TaMn2 (P63/mmc)
functional: DFT-LDA
density of states within about 0.4 eV of the Fermi level: 1.394 states/eV per atom
largest spin moment on one atom: 0.000 μB

zinc-blende SiGe (F-43m), +2.4% biaxial strain in the (110) plane
functional: DFT (PBE)
energy relative to the unstrained cell: 13.36 meV/atom
mean in-plane stress, positive in tension: 3.894 GPa

full-Heusler MnNi<sub>2</sub>Sn, -2.25% (111) biaxial strain, out-of-plane dimension fixed
functional: DFT (PBEsol)
magnetic moment: 0.97 μB per atom
experimental value: unstrained MnNi2Sn (Fm-3m): saturation moment per atom 1.012 μB (saturation magnetisation)

monoclinic O<sub>7</sub>TlV<sub>3</sub> (No. 11)
functional: r2SCAN meta-GGA
magnetic moment: 0.18 μB per atom